DFT results

crystal  space group  case  lab value  theory  remark  calculated band gap [eV]
YRe2SiC  Cmcm  +1.5% uniaxial strain along [001], other dimensions held  -  GGA-PBEsol  -  0.00
A15 AuTi$_{3}$  -  +1.6% (001) biaxial strain, out-of-plane dimension fixed  unstrained AuTi3 (A15, Pm-3n): band gap = 0 eV (a metal, no gap)  GGA-PBEsol  -  0.00
MgCdS$_{2}$  R3m  -  -  HSE06@PBE  -  2.76
Pb$_{2}$Cs$_{2}$Cl$_{3}$Br$_{3}$  Cm  +1.6% (100) biaxial strain, out-of-plane dimension fixed  unstrained CsPbBr1.5Cl1.5 (alloy, Pnma): band gap = 2.72 eV  HSE06@PBE  -  2.34
CrVO4-type PVO4  Cmcm  -3.6% uniaxial strain along [100]  -  GGA-PBE  not the ground state  0.00
B1 magnesium sulfide  -  -2% (001) biaxial strain  -  B3LYP  -  4.17
TiNiGePb  Pmn2$_{1}$  -  -  MS2  -  0.00
AlGaInAs$_{3}$  Pmm2  uniaxial [001] strain of +0.75%  -  PBE0  -  1.97
NbSe$_{2}$ (niobium diselenide)  -  isolated sheet, uniaxial ΔL/L$_{0}$ = -1.2% along the in-plane direction orthogonal to a shortest lattice vector  -  GFN1-xTB (tight binding)  -  0.00
NaTlI$_{2}$  P4/mmm  -  -  revPBE  -  2.38
HfTiO$_{4}$ (hafnium titanate)  Pc  uniaxial [100] strain of +0.5%  HfTiO4 (orthorhombic, Pbcn): optical gap = 3.42 eV (film, annealed, indirect allowed transition, XPS Hf:Ti 0.38:0.62, optical absorption)  GLLB-SC  -  5.05
PbMgSSe  R3m  -  -  revPBE  -  0.97
alpha-CsCl  Pm-3m  +0.75% biaxial strain in the (110) plane  unstrained CsCl (Pm-3m): band gap = 8.3 eV  GGA-PBEsol  -  4.77
MnFeNi  P3m1  -  -  optB88-vdW  -  0.00
ferroelectric lithium niobate  -  under 6 GPa pressure  LiNbO3 (R3c) at ambient pressure: band gap = 4.0 eV (approximate)  HSE06@PBE  -  5.52
NiO  P42/mmc  +2% uniaxial strain along [100], other dimensions held  unstrained NiO (phase not stated): band gap = 3.7 eV (from high-temperature measurements, conductivity and photoconductivity)  HSE  -  2.26